Calculations on MgTeO4 in I-4 with MACE-MPA-0+D3(BJ) (machine-learned potential) yield a lowest zone-center optical phonon frequency (negative if imaginary) of 98.27 cm^-1.

Calculations on ZrTiSb in P4/nmm with PET-MAD-S 1.6 (machine-learned potential) yield a K0 of 104 GPa.

With B1WC, we obtain for AlPS2Se2 in P1 a volume per atom of 23.7 Å^3/atom.

With SG4, we obtain for MgCu4Tl in F-43m a heat of formation of -0.02 eV per atom.

Calculations on Sc4ZrCu in P4/mmm with HSE yield a theoretical bandgap of 0.00 eV.

Calculations on SrAgLaIn in P4mm with PET-MAD-S 1.6 (machine-learned potential) yield a heat of formation of -0.43 eV per atom.

With vdW-DF2, we obtain for ZnHfBi in P4/nmm a volume per atom of 25.2 Å^3/atom.

With HSE, we obtain for NdOF (neodymium oxide fluoride) in P4/nmm a net magnetization of 1.00 Bohr magnetons per atom.

Calculations on Bi3InS6 in R3m ((0001) plane strained biaxially by +4.5%) with r²SCAN+D3(BJ) (remark: without LO-TO splitting) yield a highest-frequency Γ mode without LO–TO splitting of 248 cm^-1.

With r²SCAN, we obtain for RbBa2AgBr6 in R3 (remark: doubtful) a direction-averaged hole mass mh (harmonic mean) of 5.456 mₑ.

Calculations on Y2RuNi3 in R-3m with HISS+SOC yield a volume per atom of 15.5 Å^3/atom.

With B3LYP+SOC, we obtain for ordered GaTe0.125Se0.875 in P3m1 (+1.5% uniaxial deformation along [11-20], cell otherwise fixed) a theoretical bandgap of 1.36 eV.

Calculations on W3VCN in Imm2 (+1.5% biaxial strain in the (010) plane) with r²SCAN yield a volume per atom of 12.0 Å^3/atom.

Calculations on Ta3Au in Cmmm with r²SCAN yield a volume per atom of 17.7 Å^3/atom. In experiments on Ta3Au (Pm-3n), the volume is 17.78 Å³/atom (diffraction).

Calculations on HfZrCTe in P63mc with GGA-PBEsol yield a bulk resistivity at room temperature of 14.2 uOhm cm.

Calculations on MoFe2ScN in P4/mmm with optB88-vdW yield a net magnetization of 0.00 Bohr magnetons per atom.

With r²SCAN, we obtain for CmPd2 in Fd-3m (remark: not the ground state) an elastic modulus C44 of 56.40 GPa, a highest spin magnetic moment among all atomic sites of 6.924 Bohr magnetons, a Hill-averaged Poisson ratio of 0.352, a polycrystalline P-wave velocity of 3.706 km s⁻¹, an aggregate shear-wave velocity VS of 1.770 km s⁻¹ and a Debye temperature from elastic constants of 221.9 K.

With HSE, we obtain for Ga2STe2 in Imm2 a volume per atom of 29.5 Å^3/atom.

With r²SCAN, we obtain for AgAl3As2Se2 in P-4m2 an elastic modulus C13 of 52.33 GPa, an elastic modulus C33 of 95.53 GPa, an elastic modulus C44 of 28.89 GPa, a Hill-averaged Poisson ratio of 0.319, a polycrystalline P-wave velocity of 4.886 km s⁻¹ and an aggregate shear-wave velocity VS of 2.521 km s⁻¹.

Calculations on AlGa2PAs2 in I-4m2 with GGA-PBEsol yield a CBM effective mass of 0.08 mₑ.

Calculations on purple plague (AuAl2) in Fm-3m (-1.2% biaxial strain in the (001) plane) with SevenNet-l3i5 (machine-learned potential) (remark: without LO-TO splitting) yield a highest-frequency Γ mode without LO–TO splitting of 238 cm^-1.

With r²SCAN, we obtain for In2Al5As4Bi3 in R3m (uniaxial [1-100] strain of +0.8%) a unit-cell parameter a of 4.320 Å, a c of 74.10 Å, a D_calc of 5.401 g cm⁻³, a mean NN distance of 2.567 Å, a shortest Al–neighbor distance in the first coordination shell of 2.462 Å and a distance from aluminum to the furthest atom in its first coordination sphere of 2.732 Å.

Calculations on ordered Ta0.5Nb0.5Cr2 in I-4m2 with GGA-PBEsol yield a N(E) within ~0.4 eV of EF of 1.091 states/eV per atom, a highest Γ-point phonon frequency of the simulation cell of 418.9 cm^-1 and a mixing enthalpy with respect to Fd-3m TaCr2 and Fd-3m NbCr2 of -0.044 meV per atom.

Calculations on ordered ZnSnS1.5Se0.5 in R3m with GW (G₀W₀@r²SCAN) yield a theoretical bandgap of 0.68 eV.